Computed values

compound	symmetry	system	lab value	theory	remark	result
polar Pca2₁ HfO₂ containing Nd on 12.5% of cation sites together with compensating O-site vacancies on 3.12% of O sites	-	stress-free, Hf₂₈Nd₄O₆₂ SQS supercell, one configuration	-	PBEsol	not checked against measurements; the polar phase is strongly distorted	a-axis length 5.222 Å; b-axis length 5.090 Å; lattice constant c 5.137 Å
Ba₃Ti₂O₇ (Ruddlesden-Popper)	-	epitaxial (001) film at -2% misfit strain, I4/mmm symmetry, axes referred to the undistorted Ruddlesden-Popper cell, a ≤ b	-	r2SCAN+rVV10	not checked against measurements	unit-cell dimension a 3.930 Å; cell length b 3.930 Å; lattice parameter c 21.509 Å; V/f.u. 166.10 Å3; average M–X–M angle between connected octahedra 179.5 deg
hcp lead	P6₃/mmc	-	a = 3.48, c = 5.59 Å (diffraction)	PBEsol	-	unit cell dimension a 3.467 Å; lattice parameter c 5.739 Å
wurtzite AlN with Mg on 25% of the cation sites and V on 12.5% of the cation sites	-	stress-free, one quasi-random Al30Mg12V6N48 cell	-	HSE06	not checked against measurements	a-axis length 3.179 Å; lattice constant c 5.024 Å
layered hexagonal (held flat) AlN with Y on 16.7% of the cation sites	-	clamped to the wurtzite phase's (0001) plane at -2% biaxial strain, one quasi-random Al40Y8N48 cell	-	r2SCAN+rVV10	not checked against measurements	a-axis length 3.159 Å; lattice constant c 4.912 Å
wurtzite Al₀.₆₇Sc₀.₃₃N alloyed with B at 8.33% of the cation sites	-	(0001) film, equibiaxial strain +1%, one SQS realization, cell contents Al₂₈Sc₁₆B₄N₄₈	-	PBEsol	not checked against measurements	a-axis length 3.284 Å; lattice constant c 4.821 Å
polar Pca2₁ HfO₂ containing Ca on 3.12% of cation sites together with compensating O-site vacancies on 1.56% of O sites	-	(111) film, equibiaxial strain +2%, one SQS realization, cell contents Hf₃₁CaO₆₃	-	LDA	not checked against measurements	a-axis length 5.227 Å; b-axis length 5.024 Å; lattice constant c 5.047 Å
rock-salt GaN co-doped with 16.7 at.% Mg and 16.7 at.% Zr (cation basis)	-	stress-free, Ga₃₂Mg₈Zr₈N₄₈ SQS supercell, one configuration	-	r2SCAN	not checked against measurements	a-axis length 4.323 Å
Nb2N	P-31m	-	a = 5.267, c = 4.987 Å	r2SCAN	-	unit cell dimension a 5.304 Å; lattice parameter c 4.977 Å
w-Al₀.₅₈₃Mg₀.₂₀₈Ti₀.₂₀₈N with a 180° domain wall on (11-20)	-	armchair inversion domain boundary, single random configuration of 240 sites	-	r2SCAN+rVV10	-	a-axis lattice parameter (single domain) 3.208 Å; c (single domain) 5.003 Å
polar Pca2₁ Hf₀.₅Zr₀.₅O₂ containing Al on 12.5% of cation sites together with compensating O-site vacancies on 3.12% of O sites	-	(001) film, equibiaxial strain 0%, one SQS realization, cell contents Hf₁₄Zr₁₄Al₄O₆₂	-	PBEsol	not checked against measurements; the polar phase is strongly distorted; a more distorted form of the stress-free polar phase is lower	a-axis length 5.218 Å; b-axis length 4.995 Å; lattice constant c 5.026 Å
wurtzite AlN with Zn on 33.3% of the cation sites and Ta on 16.7% of the cation sites	-	stress-free, one quasi-random Al24Zn16Ta8N48 cell	-	r2SCAN	not checked against measurements	a-axis length 3.232 Å; lattice constant c 5.087 Å
Sn-doped rocksalt Zn₀.₆₇Mg₀.₃₃O with Sn on 2.08% of cation sites and charge-compensating cation vacancies on 2.08%	-	stress-free, Zn₃₀Mg₁₆SnO₄₈ SQS supercell, one configuration	-	r2SCAN	not checked against measurements	a-axis length 4.254 Å
polar orthorhombic (Pca21) HfO2 with Al on 12.5% of the cation sites, Ti on 6.25% of the cation sites and compensating vacancies on 3.12% of the O sites	-	stress-free, one quasi-random Hf26Al4Ti2O62 cell	-	PBEsol	not checked against measurements; the polar phase is strongly distorted	a-axis length 5.208 Å; b-axis length 4.958 Å; lattice constant c 5.020 Å
wurtzite GaN with Y on 16.7% of the cation sites	-	(0001) film at +3% biaxial strain, one quasi-random Ga40Y8N48 cell	-	PBEsol	not checked against measurements	a-axis length 3.386 Å; lattice constant c 5.123 Å
TiO₂ (rutile phase, 8-f.u. supercell, 4 Ti replaced with Sn)	-	one SQS realization, zero-stress geometry, s.g. Cm, axes in the parent rutile setting with a ≤ b	-	LDA	not checked against measurements	unit-cell dimension a 4.647 Å; cell length b 4.647 Å; lattice parameter c 3.057 Å; V/f.u. 33.01 Å3; largest departure of a unit-cell angle from 90° 0.2 deg